Simulation summary

compound & space group & case & lab value & theory & remark & result \\
\hline
Hf2GaC & P63/mmc & (11-20) surface, 8.1 Å film & - & r²SCAN & - & E_vac − EF 3.2 eV \\
MoTiCN & P3̄m1, No. 164 & v_Ti⁰ (next to 6 C), 32 atoms per supercell & - & PBEsol & - & mean density of states in a window of roughly ±0.4 eV centred on EF 0.349 states/eV per atom \\
NiK₂O₂ & I4/mmm, No. 139 & (110)-oriented surface, 8.3 Å thick film & - & r²SCAN & - & computed energy band gap 1.8 eV \\
AlVO4 & Cmcm & - & - & revTPSS & doubtful: it includes the strain energy of another functional's geometry & heat of formation -2.5 eV/atom \\
naquite (iron monosilicide) & - & Na_Fe, 1 of 16 replaced & - & MACE-MPA-0 (machine-learned potential) & - & substitutional energy 3.7 eV \\
AlBaBO₃F₂ & P6̄2c, No. 190 & Hg_Al, 1 of 6 replaced & undoped AlBaBO3F2 (P-62c): optical gap 7.52 eV (UV absorption edge) & SCAN0 & - & computed largest gap near EF 4.986 eV; computed energy of the lowest unoccupied state relative to the highest occupied state 0.000 eV; cell spin magnetic moment 1 μ_B; largest on-site spin moment 0.220 μ_B \\
CaPdGa2Ge & I4mm & (100) surface, 6.2 Å film & - & PBEsol & - & E_vac − EF 4.0 eV \\
MoW₂TaP₄ & P3m1, No. 156 & Hf_W (site 1 of 2), 1 of 8 replaced & - & PET-MAD-S 1.6 (machine-learned potential) & - & substitutional energy -1.9 eV \\
Mg₇Ba₆ & R3̄m, No. 166 & v_Ba⁰ (14-fold site), supercell size: 26 atoms, chemical potential limit: Mg-rich & - & PBEsol & - & defect formation enthalpy ΔHf 0.8 eV \\
BaKSb & F4̄3m, No. 216 & Te_Sb, 1 of 8 replaced & - & MACE-MPA-0 (machine-learned potential) & - & substitutional energy -1.4 eV \\
Ru₂MgGe₂ & P4/mbm, No. 127 & Ru_Mg⁰, 30 atoms per supercell & - & PBEsol & - & mean density of states in a window of roughly ±0.4 eV centred on EF 0.459 states/eV per atom \\
BiSnAu & F4̄3m, No. 216 & - & - & r2SCAN+SOC & - & heat of formation 0.0 eV/atom \\
Cr3Ge & Pm-3n & - & - & WC & - & mean density of states in a window of roughly ±0.4 eV centred on EF 0.762 states/eV per atom \\
Ga₂AgPt₂ & P4/mbm, No. 127 & (100)-oriented surface, 7.4 Å thick film & - & optB88-vdW & doubtful: it includes the strain energy of another functional's geometry & surface energy per unit area 1.4 J m⁻² \\
Y2GaTe & R-3m & - & - & r²SCAN & - & mean density of states in a window of roughly ±0.2 eV centred on EF 0.402 states/eV per atom; Fermi velocity averaged over the Fermi surface 5.348 10⁵ m/s; Hill-averaged shear modulus GH 30.18 GPa; VRH Young's modulus 77.80 GPa; elastic stiffness c11 94.42 GPa; elastic stiffness c12 37.63 GPa \\
ZrCuNaS₃ & Cmcm, No. 63 & Co_Cu, 1 of 6 replaced & - & PBEsol & - & substitutional energy 0.5 eV \\
Ga₂Ir₂ScMg & - & (11-20) film, ~9 Å thick, outermost Ga replaced by In & - & PBEsol & doubtful & mean density of states in a window of roughly ±0.2 eV centred on EF 0.382 states/eV per atom \\
Ga₂Zr₂La & I4/mmm, No. 139 & (100)-oriented surface, 8.5 Å thick film & - & r2SCAN+SOC & - & computed energy band gap 0.0 eV \\
Si₈Ge₅CSn₂ & Pm, No. 6 & - & - & SCAN+rVV10 & - & mean density of states in a window of roughly ±0.4 eV centred on EF 0.111 states/eV per atom \\
Mg2Cd3S3Te2 & Cm & As substituting for S (site 2 of 3), 1 in 9 & - & r²SCAN & - & substitutional energy 2.1 eV \\
Hf6TiC5N2 & Cm & neutral Hf vacancy (site 1 of 6), 42-atom cell, from the pure elements & - & N12 & doubtful: it includes the strain energy of another functional's geometry & defect formation enthalpy ΔHf 8.6 eV \\
TaBSe & R3̄m, No. 166 & sheet, 1L & - & LDA & doubtful & E_vac − EF 5.0 eV \\
Sn₃TiS₈ & P3m1, No. 156 & Cl_S (site 7 of 8), 1 of 24 replaced & - & LDA & doubtful: it includes the strain energy of another functional's geometry & substitutional energy -0.3 eV \\
Ag₃RbTe₂ & C2/m, No. 12 & - & - & PET-OMat-S (machine-learned potential) & - & heat of formation -0.4 eV/atom \\
AlCu₂Ti & Fm3̄m, No. 225 & Hf_Ti, 1 of 8 replaced & - & N12 & - & substitutional energy -0.1 eV \\
PtTi₂ScN & I4/mcm, No. 140 & v_Ti⁰, 30 atoms per supercell, pure elements as reference & - & HSE06 & doubtful: it includes the strain energy of another functional's geometry & defect formation enthalpy ΔHf 3.9 eV \\
InZn₃Ag₃ & P6₃/m, No. 176 & (0001)-oriented surface, 9.3 Å thick film & - & r²SCAN & - & surface energy per unit area 0.8 J m⁻² \\
ordered Li₂S₀.₅Se₀.₅ & P4/mmm, No. 123 & Se_S⁰, 48 atoms per supercell & - & r²SCAN & - & average outward displacement of the defect's nearest neighbors 0.061 Å; max. displacement of host atoms 0.061 Å \\
In₃Pd₂ & P3̄m1, No. 164 & (112̄0)-oriented surface, 4.5 Å thick film & - & r²SCAN & - & E_vac − EF 4.4 eV \\
PuLaBr₆ & P3̄, No. 147 & - & - & PBEsol & - & net spin moment 0.6 μB per atom \\
CuNiRhTa & I4̄m2, No. 119 & (100)-oriented surface, 5.7 Å thick film & - & PBEsol & - & surface energy per unit area 2.8 J m⁻² \\
Co2Ag3Cu & P3m1 & - & - & EAM (force field) & - & lowest zone-centre optic mode frequency (negative when imaginary) 44.12 cm⁻¹ \\